GdPd3 (#221) by r2SCAN → net spin moment 0.00 Bohr magnetons per atom [experiment: saturation moment per atom = 1.75 μB (cubic AuCu3 type, 1.8 K, isothermal magnetisation)]